Volume: calculated and measured

### Gd3Au7Sn3 (P63/m)
| source | value | notes |
|---|---|---|
| measured | 21.01 Å³/atom | 296 K, diffraction |
| r2SCAN | 21.58 Å³/atom | calculated |

### MnHCO3 (P21/c)
| source | value | notes |
|---|---|---|
| measured | 10.39 Å³/atom | 120 K, diffraction |
| r2SCAN+U+rVV10 | 10.15 Å³/atom | calculated |

### C2H6N4S (C2/c)
| source | value | notes |
|---|---|---|
| measured | 9.82 Å³/atom | 295 K, diffraction |
| r2SCAN+rVV10 | 9.25 Å³/atom | calculated |

### FeB-type MnB
| source | value | notes |
|---|---|---|
| measured | 8.58 Å³/atom | diffraction |
| PET-OMATPES (a learned potential that was trained on r2SCAN), at its own relaxed structure and not DFT's | 8.34 Å³/atom | calculated |
| PBE0 | 9.2 Å³/atom | calculated |
| HSEsol | 8.92 Å³/atom | calculated |
| PBE | 8.336 Å³/atom | calculated |
| r2SCAN | 8.32 Å³/atom | calculated |
| PET-OMat (a learned potential that was trained on PBE), at its own relaxed structure and not DFT's | 8.38 Å³/atom | calculated |
| PBEsol | 8.08 Å³/atom | calculated |
| LDA | 7.8 Å³/atom | calculated |

### Na6Pb3P4S16 (R3m)
| source | value | notes |
|---|---|---|
| measured | 23.25 Å³/atom | 293 K, diffraction |
| r2SCAN | 23.46 Å³/atom | calculated |

### C26H10F8 (P-1)
| source | value | notes |
|---|---|---|
| measured | 10.84 Å³/atom | 120 K, diffraction |
| r2SCAN+rVV10 | 10.27 Å³/atom | calculated |

### C6H11N15O6 (P-1)
| source | value | notes |
|---|---|---|
| measured | 9.94 Å³/atom | 104 K, diffraction |
| r2SCAN+rVV10 | 9.48 Å³/atom | calculated |

### K4Na2Si6O15 (C2/c)
| source | value | notes |
|---|---|---|
| measured | 14.72 Å³/atom | 150 K, diffraction |
| r2SCAN | 15.03 Å³/atom | calculated |

### δ-NaAsSe2
| source | value | notes |
|---|---|---|
| measured | 26.13 Å³/atom | diffraction |
| PBEsol | 25.55 Å³/atom | calculated |
| optB88-vdW | 26.33 Å³/atom | calculated |
| vdW-DF3-opt2 | 25.69 Å³/atom | calculated |
| optB86b-vdW | 25.92 Å³/atom | calculated |
| PBE | 27.98 Å³/atom | calculated |
| HSE06 | 27.55 Å³/atom | calculated |
| PBE0 | 27.47 Å³/atom | calculated |
| LDA | 23.82 Å³/atom | calculated |

### NbMnGe (P-62m)
| source | value | notes |
|---|---|---|
| measured | 14.94 Å³/atom | diffraction |
| r2SCAN | 15.39 Å³/atom | calculated |
| LDA | 13.73 Å³/atom | calculated |
| MACE-MPA-0 (machine-learned potential) | 14.97 Å³/atom | calculated |
| PBE | 14.88 Å³/atom | calculated |
| PBEsol | 14.11 Å³/atom | calculated |

### MoC3OS2Cl7 (Pc)
| source | value | notes |
|---|---|---|
| measured | 23.39 Å³/atom | diffraction |
| r2SCAN+U+rVV10 | 22.19 Å³/atom | calculated |

### C6H3ClF5N (P-1)
| source | value | notes |
|---|---|---|
| measured | 12.79 Å³/atom | 173 K, diffraction |
| r2SCAN+rVV10 | 11.96 Å³/atom | calculated |